Simulation summary

formula, space group, functional, result, lab value
PbGeCl4, R-3m, PET-OMat-S (machine-learned potential), shear modulus (Hill average) 6.80 GPa; Young's modulus (Hill average) 19.31 GPa; Poisson's ratio (Hill average) 0.420; longitudinal speed of sound in a polycrystal 3.356 km/s; transverse speed of sound in a polycrystal 1.249 km/s; elastic Debye temperature 141.1 K, -
GaAs, P63/mmc, PET-OMat-S (machine-learned potential), shear modulus (Hill average) 11.59 GPa; Young's modulus (Hill average) 33.04 GPa; energy relative to the wurtzite structure 328.2 meV/atom, "GaAs (F-43m): shear modulus = 46.6 GPa, Young's modulus = 117 GPa"
YGaN2, R-3m, PET-MAD-S 1.6 (machine-learned potential), shear modulus (Hill average) 60.11 GPa; Young's modulus (Hill average) 162.7 GPa; elastic constant C11 327.2 GPa; elastic constant C12 138.6 GPa; elastic constant C13 94.20 GPa; elastic constant C33 351.1 GPa, -
ordered Ta0.5Nb0.5C, P-6m2, PET-OMAD-S (machine-learned potential), shear modulus (Hill average) 78.32 GPa; Young's modulus (Hill average) 211.9 GPa, -
Re6IrPd, P-6m2, SevenNet-l3i5 (machine-learned potential), shear modulus (Hill average) 99.42 GPa; Young's modulus (Hill average) 272.3 GPa; elastic constant C11 491.2 GPa; elastic constant C12 279.0 GPa; elastic constant C13 253.2 GPa; elastic constant C33 584.1 GPa, -
cubic perovskite PbSnO3, Pm-3m, DFT (PBE), shear modulus (Hill average) 78.89 GPa; Young's modulus (Hill average) 197.6 GPa; elastic constant C11 238.7 GPa; elastic constant C12 80.06 GPa; elastic constant C44 78.62 GPa, -
MgCdHg3S5, Imm2, PET-OMat-S (machine-learned potential), shear modulus (Hill average) 17.14 GPa; Young's modulus (Hill average) 46.25 GPa; Poisson's ratio (Hill average) 0.349; longitudinal speed of sound in a polycrystal 3.590 km/s; transverse speed of sound in a polycrystal 1.727 km/s; elastic Debye temperature 195.2 K, -
ZrGeO4, Cmmm, MACE-MPA-0 (machine-learned potential), shear modulus (Hill average) 96.32 GPa; Young's modulus (Hill average) 248.3 GPa; Poisson's ratio (Hill average) 0.289; longitudinal speed of sound in a polycrystal 7.706 km/s; transverse speed of sound in a polycrystal 4.197 km/s; elastic Debye temperature 616.9 K, -